Simulation summary

Sn3Ge13 in P3m1 by GGA-PBE => volume 26.2 Å³/atom
Ba2BiTaO6 in R-3, +2% uniaxial strain along [1-100] by HSE06@PBE (remark: doubtful: the cells may differ in a second way, such as a distortion that only some of them made, so their differences needn't come from the stated change) => calculated band gap 3.58 eV; vs measured: Ba2BiTaO6 (R-3): band gap 3.2 eV (film, 40 nm, optical absorption)